First-principles data

Compound, Space group, System, Method, Result, experiment
triclinic C26H26S2, #2, at 3 gigapascals, DD-r2SCANH, computed smallest direct gap 3.628 eV, -
monoclinic ordered Mg0.5Zn0.5O, #12, -3% equibiaxial strain in (001), DFT-HSE06, computed smallest direct gap 4.244 eV, "Mg0.5Zn0.5O (alloy, P63mc): band gap 4.5 eV (film)"
monoclinic C10H8BrN3O2, #11, -, B1WC, computed smallest direct gap 3.449 eV, -
chalcopyrite CuBSe2, #122, "-4.5% biaxial strain in (001), no Poisson relaxation", WC, computed smallest direct gap 1.431 eV, -
monoclinic Ag2CdSiS3Te, #8, -, HSE03, computed smallest direct gap 1.553 eV; hole mass (harmonic mean over directions) 0.790 m_e, -
Ga8TeSe4S3, P3m1, "-2.4% biaxial strain in the (0001) plane, other dimensions held", HSE06+D3, computed smallest direct gap 1.085 eV, -
tetragonal ordered Mg0.25Cd0.75Te, #121, -, DFT-HSE06, computed smallest direct gap 1.934 eV; hole mass (harmonic mean over directions) 0.278 m_e, -
triclinic KPH, #1, uniaxial strain ∥ [100]: +1.5%, TASK, computed smallest direct gap 3.883 eV, -